formula; space group; case; theory; result; lab value
Pt2SSeTe2; P3m1; (11-20) surface, 5.8 Å film; PBEsol; specific surface energy 0.87 J m-2; -
Ni₂AsI(112̄0) surface; P6̄m2; 5.6 Å film; PET-OMat-S (machine-learned potential); specific surface energy 0.29 J m-2; -
HfTiSi2; -; (010) film, about 10 Å thick (on the ordered crystal's own axes), with Zr for the outermost Hf; RPBE; net magnetic moment μ 0.11 μ_B/atom; -
body-centered cubic W; -; -; MACE-MPA-0 (machine-learned potential); average volume per atom 16.0 Å^3/atom; volume = 15.85 Å³/atom (298 K, diffraction)
PdSn₄(110) surface; Ccce; 8.4 Å film; r²SCAN; density of states within about 0.2 eV of the Fermi energy 0.417 states/eV per atom; -
NaBiTi₂O₆; R3; neutral Ti vacancy (V_Ti) (6-fold site), 30-atom cell, from the pure elements; r²SCAN; E_form 13.61 eV; -
orthorhombic MoGe₂(100) surface; -; 9.5 Å film; PBE; theoretical electronic band gap 0.00 eV; bulk MoGe2 (phase not stated): band gap = 0 eV (metallic, no gap)
wurtzite ZnS; -; -; PET-MAD-S 1.6+D3(BJ) (machine-learned potential); average volume per atom 19.3 Å^3/atom; volume = 19.81 Å³/atom (diffraction)